Simulation summary

Ca₂Cd₃Si [R-3m]; DFT-PBE; density ρ: 5.114 g/cc; mean nearest-neighbour (NN) spacing: 3.085 Å; unit-cell parameter a: 5.809 Å; lattice constant c: 14.85 Å; avg. NN distance at the Cd site (6 neighbors): 2.933 Å
Al [R-3m]; rSCAN; near-Fermi-level density of states (DOS, window half-width ≈ 0.4 eV): 0.213 states/eV per atom
RbAuO2 [Cmcm]; PET-OMAD-S (machine-learned potential); volume: 21.6 Å^3/atom [lab value: volume = 20.89 Å³/atom (diffraction)]
ordered Sn₀.₁₂₅Si₀.₈₇₅C [Cm]; GFN1-xTB (tight binding); volume: 11.5 Å^3/atom
ordered Hf₀.₂₅Ti₀.₇₅O₂ [P2/m], +2.4% biaxial strain in the (001) plane; DFT-PBEsol; computed direct band gap: 1.893 eV
TiPd₂Ir [Fm-3m]; DFT-PBEsol; volume: 14.7 Å^3/atom
PbTaGe2 [Pmm2]; DFT-PBEsol; computed band gap: 0.00 eV
NbMoN₂ [P-3m1], +3% uniaxial strain along [0001]; DFT (LDA); volume: 10.2 Å^3/atom
Ta₂VCN₂ [Pm]; DFT-r2SCAN; volume: 10.9 Å^3/atom
EuO [Fm-3m], +1% uniaxial strain along [111], other dimensions held; DFT-PBE (remark: doubtful); near-Fermi-level density of states (DOS, window half-width ≈ 0.2 eV): 0.718 states/eV per atom; spin polarisation of the electronic states near the Fermi level: 83.92 %
Ba₂PbSnO₆ [P4/mmm]; DFT-PBE; volume: 15.6 Å^3/atom
Ga₂Al₂GeO₈ [C2/m]; DFT-PBEsol; minimum first-shell distance around Ga: 1.818 Å; maximum first-shell Ga–neighbour separation r_max: 1.878 Å
NiAs-type CrTe, +5.4% shear strain between [1-100] and [0001]; DFT-PBE; mean nearest-neighbour (NN) spacing: 2.788 Å; minimum first-shell distance around Te: 2.781 Å; maximum first-shell Te–neighbour separation r_max: 2.924 Å
hexagonal BN; GW (G0W0@PBE); computed band gap: 5.11 eV [lab value: band gap = 5.9 eV (h-BN, approximate)]
InGa2AuSb4 [Pmm2]; DFT-PBEsol; enthalpy of formation: -0.01 eV/atom
MgCd₂S₃ [P6₃mc], +2% biaxial strain in the (10-10) plane, other dimensions held; HSE06@PBE; computed band gap: 2.32 eV
Mo₅B₂Si [I4/mcm]; DFT-r2SCAN; volume: 12.6 Å^3/atom [lab value: volume = 12.46 Å³/atom (diffraction)]
CdCl₂ [Pbcn]; DFT-r2SCAN; computed direct band gap: 3.201 eV [lab value: CdCl2 (R-3m): band gap = 6.4 eV (single crystal, near-normal-incidence reflectance)]
TaS₂ [R-3m]; optB88-vdW (remark: doubtful: it includes the strain energy of another functional's geometry); enthalpy of formation: -1.26 eV/atom [lab value: TaS2 (P63/mmc): formation enthalpy = -354 kJ/mol (powder, Kubaschewski's thermochemical tables)]
TaNb2CO2 [Cm], +1% uniaxial strain along [010]; PET-OMat-S (machine-learned potential); E_strain: 1.136 meV/atom; axial stress under uniaxial loading (tensile positive): 3.135 GPa
Cs₂PbSnI₆ [P4/m]; DFT-PBEsol; unit-cell parameter a: 8.560 Å; lattice constant c: 6.318 Å; density ρ: 4.853 g/cc; mean nearest-neighbour (NN) spacing: 3.270 Å
ZrO2 [P42/nmc], at 4 GPa; DFT-PBE (remark: without LO-TO splitting); highest Γ-point phonon frequency: 637 cm-1 [lab value: ZrO2 (tetragonal, P42/nmc) at ambient pressure: highest zone-centre phonon = 648 cm⁻¹ (powder, Raman spectroscopy)]
IrRh [Pmmm], -1% uniaxial strain along [001]; LAK; near-Fermi-level density of states (DOS, window half-width ≈ 0.2 eV): 1.065 states/eV per atom
PbSi3 [R3m], on the lattice of SnSi3; DFT (LDA); minimum optical phonon frequency ω_min at the Γ point (imaginary modes negative): 64.51 cm-1